First-principles data

* hexagonal AlNbC2 [P6_3mc, no. 186], in the GaNbC2 lattice: PBEsol+SOC hole mass (harmonic mean over directions) 0.793 m_e
* MnCo4Ni3 [P-4m2]: SevenNet-l3i5 (machine-learned potential) formation energy 0.0 eV per atom
* tetragonal Ca2ZrTiO6 [P4/mmm, no. 123], under 3 GPa pressure: SevenNet-l3i5 (machine-learned potential) volume 13 Å³ per atom
* tetragonal MnNi6Al [P4/mmm, no. 123]: DFT (PBE) formation energy -0.3 eV per atom
* Hf3ZrO8 [P-1]: r2SCAN+rVV10 formation energy -3.8 eV per atom
* hexagonal nickel monosilicide [P6_3/mmc, no. 194], starting from the NiAs-type structure: DFT (PBE) (remark: doubtful: it includes the strain energy of another functional's geometry) energy relative to the P213 structure -9.04 meV/atom
* Sr3Zr3Co2Ni2 [Cm]: DFT (PBEsol) shortest distance from Sr to its first shell of neighbours 2.913 Å, longest distance from Sr to its first shell of neighbours 3.253 Å
* tetragonal Ge2Si [I-4m2, no. 119]: DFT (PBEsol) theoretical band gap 0.4 eV
* wurtzite indium mononitride, +1.5% isotropic strain within the (0001) plane: GFN1-xTB (tight binding) volume 18 Å³ per atom [measured: unstrained InN (P63mc): volume = 15.39 Å³/atom (diffraction)]
* trigonal ordered In0.5Al0.5N [P3m1, no. 156], uniaxial [1-100] strain of +1.5%: PBE+D3(BJ) volume 13 Å³ per atom
* trigonal ordered NbS0.5Se1.5 [P3m1, no. 156]: GFN1-xTB (tight binding) lowest optical phonon at the zone centre (negative if imaginary) -37.94 cm⁻¹
* WMo [Amm2], -1.5% uniaxial strain along [010]: DFT (PBEsol) lattice constant a 4.463 Å, lattice constant b 3.095 Å, lattice constant c 13.38 Å, density 15.08 g/cm³, mean distance to the nearest neighbour 2.711 Å, shortest distance from W to its first shell of neighbours 2.708 Å
* tetragonal Ag3Cu3N2 [P-4m2, no. 115]: PET-OMat-S (machine-learned potential) shear modulus (Hill average) 23.30 GPa, Young's modulus (Hill average) 64.25 GPa, elastic constant C11 185.6 GPa, elastic constant C12 43.08 GPa, elastic constant C13 43.32 GPa, elastic constant C33 164.7 GPa
* hexagonal Ti2Sn [P6_3/mmc, no. 194], under 2.5 GPa pressure: DFT (PBEsol) volume 17 Å³ per atom [measured: Ti2Sn (P63/mmc) at ambient pressure: volume = 17.81 Å³/atom (diffraction)]
* monoclinic ordered Si0.5Ge0.5 [P2_1/m, no. 11]: GW (G₀W₀@PBEsol) theoretical smallest direct gap 1.044 eV
* cinnabar-type mercury(II) selenide, -0.5% isotropic strain within the (0001) plane: SevenNet-l3i5+D3(BJ) (machine-learned potential) energy relative to the unstrained cell 0.137 meV/atom, mean in-plane stress, positive in tension -0.169 GPa
* trigonal CoMn3Te4 [P-3m1, no. 164]: PET-OMat-S (machine-learned potential) (remark: not the ground state) formation energy -0.1 eV per atom
* orthorhombic NiCo3Si8 [Cmmm, no. 65], -0.8% isotropic strain within the (010) plane: DFT (PBE) density of states within about 0.4 eV of the Fermi level 0.267 states/eV per atom, energy relative to the unstrained cell 0.983 meV/atom, mean in-plane stress, positive in tension -1.613 GPa
* rhombohedral VAl3O6 [R3, no. 146], -2% isotropic strain within the (0001) plane: DFT (PBE) (remark: doubtful) energy relative to the unstrained cell 11.92 meV/atom
* SnSiGe2 [R3m], +1% biaxial strain in the (0001) plane: DFT (PBE) density of states within about 0.2 eV of the Fermi level 0.057 states/eV per atom, energy relative to the unstrained cell 1.868 meV/atom, mean in-plane stress, positive in tension 1.256 GPa
* trigonal ordered HgS0.5Te0.5 [P3m1, no. 156], uniaxial [0001] strain of +1%: Stillinger-Weber (force field) lowest optical phonon at the zone centre (negative if imaginary) 45.13 cm⁻¹
* 4H-SnS2 [P63mc], +1.6% biaxial strain in the (0001) plane: PBE+D3(BJ) static dielectric constant 16 [measured: unstrained SnS2 (P-3m1): static permittivity = 6.2 (along c, infrared reflectivity)]
* Pt2Ni2SiGe3 [Pm], +0.5% uniaxial strain along [001]: MACE-MPA-0 (machine-learned potential) volume 15 Å³ per atom
* trigonal InAl3N3As [P3m1, no. 156], +2% isotropic strain within the (0001) plane: PET-MAD-S 1.6 (machine-learned potential) volume 15 Å³ per atom